DFT results

1. Ca2PtN2 [I4/mmm]: DFT (PBEsol) c33 274.3 GPa, c44 45.55 GPa, direction-averaged Drude plasma frequency 3.029 eV, intraband plasma frequency ω_p (E ∥ ab) 2.235 eV, bare c-axis plasma frequency ω_p,c 4.187 eV, (ρλ)_avg over directions 16.24 10⁻¹⁶ Ω m²
2. Co2AlSi2 [P-3m1]: r2SCAN meta-GGA c33 447.9 GPa, c44 91.27 GPa, ν_H 0.259, polycrystalline P-wave velocity 7.929 km/s, speed of sound (shear waves, polycrystal) 4.522 km/s, elastic-constant Debye temperature T_D 653.1 K
3. Zr2MoC2N [No. 164]: DFT (PBEsol) c33 485.9 GPa, c44 213.4 GPa, direction-averaged Drude plasma frequency 4.027 eV, intraband plasma frequency ω_p (E ∥ ab) 4.155 eV, bare c-axis plasma frequency ω_p,c 3.758 eV, (ρλ)_avg over directions 14.07 10⁻¹⁶ Ω m²
4. hcp Ir [P63/mmc]: DFT (PBEsol) c33 666.2 GPa, c44 107.6 GPa, ν_H 0.316, polycrystalline P-wave velocity 5.151 km/s, speed of sound (shear waves, polycrystal) 2.674 km/s, elastic-constant Debye temperature T_D 368.7 K [lab value: Ir (A1, Fm-3m): Debye temperature = 425 K; Ir (Fm-3m): Poisson's ratio = 0.26, longitudinal speed of sound = 5.38 km/s (298 K); Ir (fcc, Fm-3m): transverse speed of sound = 3050 m/s]
5. Hf2ZrS3Te3 [No. 156]: rVV10 c33 42.87 GPa, c44 10.31 GPa, ν_H 0.245
6. Ta4Ni3 [No. 191]: DFT (PBEsol) c33 455.2 GPa, c44 95.07 GPa, Γ-point frequency of the computational cell's topmost phonon branch 332.9 cm^-1, ν_H 0.269, polycrystalline P-wave velocity 5.163 km/s, speed of sound (shear waves, polycrystal) 2.904 km/s
7. ScMoSnN [No. 187]: DFT (PBEsol) c33 269.8 GPa, c44 76.20 GPa, ν_H 0.293, polycrystalline P-wave velocity 5.765 km/s, speed of sound (shear waves, polycrystal) 3.120 km/s, elastic-constant Debye temperature T_D 419.0 K
8. Ba2TaO4 [No. 139]: HSE06 hybrid DFT c33 194.3 GPa, c44 39.05 GPa, ν_H 0.305, polycrystalline P-wave velocity 4.893 km/s, speed of sound (shear waves, polycrystal) 2.590 km/s, elastic-constant Debye temperature T_D 342.1 K
9. MnZn3Te4 [P-42m]: DFT (PBEsol) c33 64.69 GPa, c44 25.74 GPa, maximum local spin moment 4.199 μB, ν_H 0.321, polycrystalline P-wave velocity 3.647 km/s, speed of sound (shear waves, polycrystal) 1.871 km/s
10. ZnAl2TiO6 [No. 146]: LDA+U c33 354.0 GPa, c44 94.59 GPa, Γ-point frequency of the computational cell's topmost phonon branch 718.1 cm^-1, ν_H 0.296, polycrystalline P-wave velocity 8.803 km/s, speed of sound (shear waves, polycrystal) 4.738 km/s
11. ScTiRu [No. 189]: HSE06 hybrid DFT c33 156.2 GPa, c44 30.39 GPa, ν_H 0.409, polycrystalline P-wave velocity 5.256 km/s, speed of sound (shear waves, polycrystal) 2.061 km/s, elastic-constant Debye temperature T_D 266.9 K
12. ordered PtTe0.5S1.5 [No. 164]: rVV10 c33 31.86 GPa, c44 22.60 GPa, Γ-point frequency of the computational cell's topmost phonon branch 313.7 cm^-1, ν_H 0.252
13. HfRe3S6Te2 [No. 156]: rVV10 c33 56.89 GPa, c44 11.01 GPa, ν_H 0.366
14. SrLa2YRu [No. 123]: DFT (PBEsol) c33 75.33 GPa, c44 16.31 GPa, direction-averaged Drude plasma frequency 3.047 eV, intraband plasma frequency ω_p (E ∥ ab) 3.202 eV, bare c-axis plasma frequency ω_p,c 2.711 eV, (ρλ)_avg over directions 19.12 10⁻¹⁶ Ω m²
15. MoRu3Al2 [No. 123]: DFT (PBEsol) c33 353.1 GPa, c44 135.9 GPa, ν_H 0.304, polycrystalline P-wave velocity 6.500 km/s, speed of sound (shear waves, polycrystal) 3.452 km/s, elastic-constant Debye temperature T_D 481.1 K
16. Mg3BN3 [No. 123], under 5 GPa pressure: DFT (PBEsol) c33 295.3 GPa, c44 12.54 GPa, ν_H 0.347
17. LaCuSn [No. 186]: DFT (PBEsol) c33 66.93 GPa, c44 57.19 GPa, ν_H 0.265, polycrystalline P-wave velocity 4.057 km/s, speed of sound (shear waves, polycrystal) 2.293 km/s, elastic-constant Debye temperature T_D 264.4 K
18. SrIrAl4Si2 [No. 123]: HSE06 hybrid DFT c33 177.4 GPa, c44 65.14 GPa, ν_H 0.253, polycrystalline P-wave velocity 5.979 km/s, speed of sound (shear waves, polycrystal) 3.441 km/s, elastic-constant Debye temperature T_D 430.8 K
19. TaTi2Mo5 [I4/mmm]: DFT (PBEsol) c33 333.6 GPa, c44 53.43 GPa, ν_H 0.353, polycrystalline P-wave velocity 5.591 km/s, speed of sound (shear waves, polycrystal) 2.662 km/s, elastic-constant Debye temperature T_D 357.3 K
20. ScHfO [No. 129]: HSE06 hybrid DFT c33 157.6 GPa, c44 102.2 GPa, ν_H 0.262, polycrystalline P-wave velocity 5.251 km/s, speed of sound (shear waves, polycrystal) 2.982 km/s, elastic-constant Debye temperature T_D 400.6 K
21. MgBi2O6 [No. 162]: DFT (PBEsol) c33 109.7 GPa, c44 45.70 GPa, ν_H 0.302, polycrystalline P-wave velocity 4.626 km/s, speed of sound (shear waves, polycrystal) 2.462 km/s, elastic-constant Debye temperature T_D 349.0 K
22. SrYRu2Si2 [No. 99]: DFT (PBEsol) c33 45.18 GPa, c44 33.90 GPa, direction-averaged Drude plasma frequency 2.760 eV, intraband plasma frequency ω_p (E ∥ ab) 2.559 eV, bare c-axis plasma frequency ω_p,c 3.124 eV, (ρλ)_avg over directions 20.02 10⁻¹⁶ Ω m²
23. CaRhSi [No. 129]: HSE06 hybrid DFT c33 55.49 GPa, c44 49.15 GPa, ν_H 0.203, polycrystalline P-wave velocity 5.301 km/s, speed of sound (shear waves, polycrystal) 3.237 km/s, elastic-constant Debye temperature T_D 395.0 K
24. CaTlO6Cl [No. 149]: GAM c33 104.7 GPa, c44 20.72 GPa, ν_H 0.339, polycrystalline P-wave velocity 4.822 km/s, speed of sound (shear waves, polycrystal) 2.381 km/s, elastic-constant Debye temperature T_D 337.1 K